Simulation summary

YSc4InN6 (space group No. 164); r²SCAN0; calculated smallest direct gap: 3.286 eV
Ga5PBi3Sb (space group No. 44); PET-OMat-S (machine-learned potential); energy of formation: 0.0 eV per atom
Ta2Nb2V2AsP5 (space group No. 8); SevenNet-0 (machine-learned potential); volume: 15 Å³ per atom
Ag2TiSeTe2 (space group Cmc21); BEEF-vdW; volume: 31 Å³ per atom
bismuth thiochloride (space group No. 186); vdW-DF-cx; calculated smallest direct gap: 1.558 eV [expt.: BiSCl (Pnma): band gap = 1.89 eV (experimental value quoted from Springer Materials)]
Ba3Lu2S6 (space group No. 139); LDA (VWN); calculated smallest direct gap: 1.397 eV
Al2ScPd2 (space group No. 12); DFT-PBEsol (remark: without LO-TO splitting); top optical phonon: 353 cm⁻¹
Y2PtSi (space group No. 38); r²SCAN+rVV10; volume: 22 Å³ per atom
L12 PdCu3, under an applied pressure of 1.5 GPa; rSCAN; volume: 12 Å³ per atom [expt.: PdCu3 (Pm-3m) at ambient pressure: volume = 12.56 Å³/atom (diffraction)]
Ag8In (space group I4/mmm); DFT-r2SCAN; volume: 18 Å³ per atom
Pb2SiGe3 (space group P3m1); DFT (LDA); energy of formation: 0.3 eV per atom
Sr5AsP7 (space group No. 8); DFT-PBEsol (remark: doubtful); mean electronic relative permittivity: 9.762; long-wavelength refractive index (mean over directions): 3.124
merenskyite (palladium ditelluride), uniaxially strained by -1% along [11-20]; WC; density of states within about 0.2 eV of the Fermi level: 0.490 states/eV per atom; mean Fermi velocity: 6.367 10⁵ m/s
Zr2RuHg (space group No. 123); DFT-HSE06; lowest optical phonon at the zone centre (negative if imaginary): 79.00 cm⁻¹
Mg2Ge2PBi2As (space group No. 5); DFT-r2SCAN (remark: doubtful: the gap is so narrow that the bands may be inverted); hole mass (harmonic mean over directions): 0.074 m_e
WMoTaC3 (space group No. 174), fixed WMoCrC3 cell; DFT-r2SCAN; lowest optical phonon at the zone centre (negative if imaginary): 183.3 cm⁻¹
zinc-blende cadmium monoxide; TPSSh; calculated band gap: 0.5 eV [expt.: CdO (Fm-3m): optical gap = 2.1 eV (mostly optical data, may exceed electronic gap)]
cubic antiperovskite Mg3NAs; DFT-r2SCAN; volume: 15 Å³ per atom
rock-salt tantalum(IV) carbide, (110) biaxial strain, ε = +0.8%; N12; volume: 11 Å³ per atom [expt.: unstrained TaC (Fm-3m): volume = 11.04 Å³/atom (diffraction)]
Ba2LaBiO6 (space group No. 12), uniaxially strained by -3% along [010]; HSE12 (remark: without LO-TO splitting); top optical phonon: 694 cm⁻¹
Cu2ZnTiS4 (space group No. 121); PET-MAD-S 1.6 (machine-learned potential); lowest optical phonon at the zone centre (negative if imaginary): 72.19 cm⁻¹
InHCl2 (space group No. 166); DFT-r2SCAN; density: 2.383 g/cm³; mean distance to the nearest neighbour: 1.973 Å; lattice constant a: 5.010 Å; lattice constant c: 17.96 Å; mean distance from the In site to its 6 nearest neighbours: 3.231 Å
BaCdGa3 (space group No. 119); DFT-PBEsol; energy of formation: -0.4 eV per atom
hexagonal molybdenum monophosphide; PET-MAD-S 1.6 (machine-learned potential) (remark: without LO-TO splitting); top optical phonon: 371 cm⁻¹ [expt.: highest zone-centre phonon = 409 cm⁻¹ (single crystal, Raman at room temperature)]